Simulation summary

- EuF2 (space group Fm-3m): DFT-PBEsol (remark: without LO-TO splitting) top zone-centre optical mode 281 cm⁻¹
- cubic silver molybdate (Ag2MoO4) (space group Fd-3m): DFT-HSE06 (remark: without LO-TO splitting) top zone-centre optical mode 915 cm⁻¹ [experiment: highest zone-centre phonon 873 cm⁻¹ (powder, micro-Raman)]
- monoclinic manganese tungstate (MnWO4) (space group P2/c): r²SCAN+U (remark: without LO-TO splitting) top zone-centre optical mode 872 cm⁻¹ [experiment: highest zone-centre phonon 885 cm⁻¹ (Raman and IR spectroscopy)]
- tetragonal Na3SbS4 (space group P-421c): revPBE (remark: without LO-TO splitting) top zone-centre optical mode 370 cm⁻¹
- zinc-blende GaN (space group F-43m): DFT-HSE06 (remark: without LO-TO splitting) top zone-centre optical mode 550 cm⁻¹ [experiment: highest zone-centre phonon 552 cm⁻¹]
- 1T-zirconium disulfide: DFT-PBEsol (remark: without LO-TO splitting) top zone-centre optical mode 323 cm⁻¹ [experiment: highest zone-centre phonon 335 cm⁻¹ (Raman at room temperature)]
- CsCl-type cesium iodide: DFT (LDA) (remark: without LO-TO splitting) top zone-centre optical mode 68 cm⁻¹ [experiment: highest zone-centre phonon 63.7 cm⁻¹ (give or take 1.7)]
- CoTiO3 (space group R-3): vdW-DF2 (remark: without LO-TO splitting) top zone-centre optical mode 624 cm⁻¹ [experiment: highest zone-centre phonon 695 cm⁻¹ (powder, Raman spectroscopy)]